DFT results

[r2SCAN meta-GGA] cubic Pt1 Zn2 [No. 225], neutral point defect B_i, calculated in a cell of 24 atoms: electronic DOS in a window of about ±0.4 eV centered on the Fermi energy = 0.305 states/eV per atom
[DFT (PBE)] cubic Ge5 Si3 [No. 215]: average volume per atom = 23 Å^3/atom
[r2SCAN meta-GGA] orthorhombic Cu1 Ga1 O2 [No. 33], neutral point defect v_O (site 2 of 2), relative to the pure elements, supercell of 32 atoms (remark: doubtful: it includes the strain energy of another functional's geometry): ΔE_f = 3.0 eV
[SevenNet-l3i5 (machine-learned potential)] rhombohedral Mg3 N8 Si4 Zn1 [No. 166]: compression modulus = 219 GPa
[DFT (PBE)] rhombohedral Ge1 Mg2 O6 Sn1 [No. 146], point defect Al_Ge, site fraction 1/4: unit-cell parameter a = 5.174 Å, length of lattice vector c = 14.02 Å, average of the 6 shortest interatomic distances from the doping site = 1.951 Å, relative variation of the volume per atom = -0.221 %
[r2SCAN+D3(BJ)-ATM] orthorhombic Mo3 S8 V1 [No. 44], point defect Nb_Mo (site 2 of 2), site fraction 1/6 (remark: doubtful): electronic DOS in a window of about ±0.4 eV centered on the Fermi energy = 0.223 states/eV per atom, spin polarization near E_F = -32.57 %, total magnetic moment per cell = 2.265 μ_B
[DFT (PBEsol)] Ti2Mo5 [C2/m], (001) surface, 13.9 Å film: work function φ = 3.9 eV
[DFT (PBE)] CsBa [Pm-3m]: transverse elastic wave velocity in the polycrystal = 1.555 km/s, elastic Debye temperature θ_D = 125.7 K
[SevenNet-0 (machine-learned potential)] tetragonal Hf1 Te8 W1 [No. 89]: average volume per atom = 31 Å^3/atom
[revPBE] hexagonal Bi1 Hg2 K2 Sb1 [No. 187], neutral point defect Bi_Sb, relative to the pure elements, supercell of 24 atoms (remark: doubtful: it includes the strain energy of another functional's geometry): ΔE_f = 0.3 eV
[DFT (PBEsol)] ferroelectric orthorhombic HfO2: average volume per atom = 11 Å^3/atom [observed: HfO2 (P21/c): volume 11.53 Å³/atom (diffraction)]
[r2SCAN meta-GGA] theta-TaN [P-6m2]: electronic DOS in a window of about ±0.2 eV centered on the Fermi energy = 0.029 states/eV per atom
[DFT (PBE)] trigonal Ba1 Ca1 Ga4 P4 [No. 164], neutral point defect Ca_i, relative to the pure elements, supercell of 30 atoms: ΔE_f = 0.1 eV
[PBE+D3(BJ)] (10-10) trigonal Al2 Ga1 In1 O6 surface [No. 164], 11.0-Å-thick slab: electron affinity = 4.3 eV
[DFT-LDA] LiAgNb2N3F3 [C2]: theoretical band-gap energy = 1.1 eV
[DFT (PBEsol)] KSb2 [Fd-3m]: unit-cell parameter a = 9.104 Å
[DFT (PBEsol)] pyrite-type RhTe2, neutral point defect v_Te, calculated in a cell of 24 atoms: electronic DOS in a window of about ±0.4 eV centered on the Fermi energy = 0.588 states/eV per atom
[HSE06@PBE] hexagonal Na3P [P63/mmc], (0001) surface, 13.2 Å film (remark: doubtful: the k-mesh, or the interpolation on it, may be too coarse): theoretical band-gap energy = 1.1 eV
[SevenNet-0 (machine-learned potential)] SnGeO4 [P21/c], (001) surface, 7.6 Å film: surface formation energy = 1.2 J/m^2
[HSE06@PBE] (10-10) wurtzite ZnSe surface, 6.9-Å-thick slab: VBM depth below vacuum = 6.3 eV [observed: ZnSe (phase not stated): ionisation energy 6.82 eV (photothreshold)]
[DFT-LDA] (11-20) trigonal Mg1 O2 Zn1 surface [No. 156], 8.2-Å-thick slab: VBM depth below vacuum = 6.0 eV
[r2SCAN meta-GGA] cubic C4 Hf1 Ta3 [No. 221], point defect N_C (next to 6 Ta), site fraction 1/16: electronic DOS in a window of about ±0.4 eV centered on the Fermi energy = 0.291 states/eV per atom
[PET-MAD-S 1.6 (machine-learned potential)] cubic Ag2 Ga1 Li1 [No. 225]: average volume per atom = 16 Å^3/atom
[r2SCAN meta-GGA] (11-20) rhombohedral Al1 H6 La1 surface [No. 166], 6.4-Å-thick slab: electron affinity = 2.7 eV